First-principles data

| formula | space group | case | expt. | theory | remark | volume [Å3/atom] |
|---|---|---|---|---|---|---|
| Rh2ZnAl | P4/mmm | - | - | LDA | - | 12.8 |
| ScCd2 | P6/mmm | - | - | r2SCAN | - | 21.6 |
| SrCa2As2 | P-3m1 | - | - | LDA | - | 28.7 |
| orthorhombic CuC2N3 | Cmcm | - | - | LDA | - | 12.0 |
| monoclinic ZrTiC | C2/m | - | - | PET-OMAD-S (machine-learned potential) | doubtful: this method may have relaxed the cell to another structure than the given one | 14.9 |
| GaAlAs2 | P3m1 | - | - | PBEsol | - | 22.8 |
| trigonal CdZn2Se3 | P3m1 | P = 4.5 GPa | - | PBEsol | - | 22.6 |
| trigonal ZrSnS2Te2 | P3m1 | uniaxially strained by -1.5% along [11-20] | - | rVV10 | - | 27.9 |
| tetragonal Pd4PtAg4 | I4/mmm | uniaxially strained by -1% along [001] | - | EAM (force field) | - | 15.5 |
| LiCO3 | R-3c | - | - | LDA | - | 8.9 |
| 2H-SiC | - | under biaxial strain of +2.4% in the (11-20) plane | unstrained SiC (P63mc): volume 10.34 Å³/atom (diffraction) | GFN1-xTB (tight binding) | - | 11.7 |
| monoclinic Sr2CN2I2 | C2/m | - | - | r2SCAN | - | 29.3 |
| monoclinic Be4Si3CN8 | C2 | uniaxially strained by -1.2% along [001] | - | PET-OMAD-S (machine-learned potential) | - | 8.0 |
| CrC | Cmcm | - | - | PBEsol | - | 7.9 |
| BaFeRhP2 | I-4m2 | +1% uniaxial strain along [001] | - | r2SCAN+rVV10 | - | 18.8 |
| tetragonal Sr2GeAl7 | P-4m2 | - | - | mBEEF | - | 22.2 |